{"compound": "Zr3NiO", "space_group": "#63", "method": "r2SCAN", "elongation of the equilibrium morphology": 1.03, "Wulff shape flatness": 1.18, "proportion of the equilibrium particle surface occupied by the dominant facet type [%]": 24.7, "mean specific surface energy of the Wulff polyhedron [J/m^2]": 1.80, "energy of formation of a 5 nm nanocrystal [eV per atom]": -1.168, "Wulff crystal sphericity": 0.94}
{"compound": "Ca2MgGe2O7", "space_group": "#113", "method": "r2SCAN", "average volume per atom [Å^3/atom]": 13.7}
{"compound": "As2O3", "space_group": "#4", "experiment": "As2O3 (P21/c): highest zone-centre phonon = 814 cm⁻¹ (Raman)", "method": "r2SCAN+D4", "remark": "without LO-TO splitting", "top zone-centre optical mode [cm-1]": 833}
{"compound": "TbNi2Sb2", "space_group": "#129", "system": "(100) facet, treated as non-magnetic", "method": "r2SCAN", "surface energy γ [J/m^2]": 0.77}
{"compound": "ZnGaSbTe", "space_group": "#160", "system": "(10-14) facet", "method": "r2SCAN+rVV10", "surface energy γ [J/m^2]": 0.73}
{"compound": "Rb16Hg7MnF32", "space_group": "#123", "system": "(110) facet", "method": "r2SCAN", "surface energy γ [J/m^2]": 0.25}
{"compound": "Pb16Ti15MoO48", "space_group": "#42", "method": "r2SCAN", "modulus of rigidity [GPa]": 43, "elastic modulus (E) [GPa]": 109}
{"compound": "Zr2Si", "space_group": "I4/mcm", "system": "(111) surface", "method": "PBEsol", "work function Φ [eV]": 3.74}
{"compound": "GaGe2Sb", "space_group": "I-42d", "system": "(001) surface", "method": "r2SCAN+rVV10", "surface energy γ [J/m^2]": 0.85}
{"compound": "TlCaBr3", "space_group": "#62", "method": "HSE06", "calculated Eg [eV]": 4.83}
{"compound": "Cd4TeS3", "space_group": "R3m", "system": "(11-20) surface", "method": "RPBE", "remark": "relaxed again to a volume 9% larger than its try's", "hydrogen adsorption energy calculated with the RPBE functional [eV]": 0.94}
{"compound": "AuScO2", "space_group": "R-3m", "method": "r2SCAN", "B0 [GPa]": 150}
{"compound": "2H-SiC", "space_group": "#186", "system": "gallium substituting for silicon (Ga(Si))", "method": "the study of a defect (r2SCAN, against HSE06's band edges)", "ΔEf of the defect at midgap under optimal growth conditions for its formation [eV]": 1.11}
{"compound": "Ga4TiO8", "space_group": "#12", "system": "interstitial silver (Ag(i))", "method": "the study of a defect (r2SCAN, against HSE06's band edges)", "ΔEf of the defect at midgap under optimal growth conditions for its formation [eV]": 0.35, "interstitial E_f at EF = Eg/2 (elemental chemical potential) [eV]": 0.35}
{"compound": "ScTeSe", "space_group": "#63", "method": "r2SCAN+rVV10", "calculated Eg [eV]": 0.00}
{"compound": "chalcopyrite CuBSe2", "space_group": "I-42d", "system": "Si on Se's site", "method": "r2SCAN, against HSE06's band edges", "acceptor ionisation energy (EA − EV) [eV]": 1.09, "depth of the defect's deepest level from the nearer band edge [eV]": 1.09}
{"compound": "SrMg3Zn12S16", "space_group": "#217", "system": "(321) facet", "method": "r2SCAN", "remark": "perhaps lowered by a distortion", "surface energy γ [J/m^2]": 0.64}
{"compound": "BaNb2O6", "space_group": "#51", "experiment": "BaNb2O6 (C2221): band gap = 3.84 eV (powder, diffuse reflectance)", "method": "HSE06", "calculated minimum direct energy gap [eV]": 3.90}
{"compound": "211 MAX phase Zr2AlC", "method": "HSE06", "calculated Eg [eV]": 0.00}
{"compound": "high-temperature BaSiO3", "system": "copper substituting for silicon (Cu(Si))", "method": "r2SCAN, against HSE06's band edges", "donor transition level below the conduction band minimum [eV]": 4.66, "acceptor ionisation energy (EA − EV) [eV]": 2.04, "depth of the defect's deepest level from the nearer band edge [eV]": 3.17}
{"compound": "Rb4BiSb(IO3)10", "space_group": "#5", "method": "HSE06 with spin-orbit coupling", "calculated Eg [eV]": 3.80}
{"compound": "Nd2Sn2O7", "space_group": "#227", "system": "ion: H, by: interstitial, directions: 1", "method": "a learned potential (on structures that it relaxed and DFT didn't)", "hydrogen interstitial migration energy along the most favorable pathway (machine-learning potential) [eV]": 0.701}
{"compound": "BiZnVO5", "space_group": "#14", "system": "element: O, face: (1 0 -1)", "method": "r2SCAN+U", "surface oxygen vacancy formation energy [eV]": 3.58}
{"compound": "VMo2O6", "space_group": "#136", "system": "(211) facet", "method": "r2SCAN", "surface energy γ [J/m^2]": 1.24}
{"compound": "Nb5Cu4Si4", "space_group": "#87", "method": "LDA", "magnetization M [Bohr magnetons per atom]": 0.00}
{"compound": "Zn24NbV15O64", "space_group": "#8", "method": "HSE06", "calculated Eg [eV]": 4.33}
{"compound": "Sc2MgO", "space_group": "#194", "method": "r2SCAN+rVV10", "volumetric mass density [g cm⁻³]": 3.13, "crystal binding energy relative to isolated atoms [eV per atom]": 4.87, "Fermi-level density of states [per eV per atom]": 0.658}
{"compound": "C", "space_group": "#227", "experiment": "volume = 5.67 Å³/atom (323 K, diffraction)", "method": "r2SCAN", "average volume per atom [Å^3/atom]": 5.6}
{"compound": "η-Fe5Si3", "system": "(10-10) facet", "method": "r2SCAN", "surface energy γ [J/m^2]": 2.21}
{"compound": "YCoNi4", "space_group": "P-6m2", "method": "r2SCAN", "E_f [eV per atom]": -0.20}
{"compound": "InSb7(PO4)8", "space_group": "#1", "system": "treated as non-magnetic", "method": "rev-vdW-DF2", "volumetric mass density [g cm⁻³]": 4.39}
{"compound": "ZnIn2SnSb4", "space_group": "#121", "method": "HSE06 with spin-orbit coupling", "HSE06 direct–fundamental gap difference including SOC [eV]": 0.00, "HSE06 band gap reduction due to spin-orbit coupling [eV]": 0.26}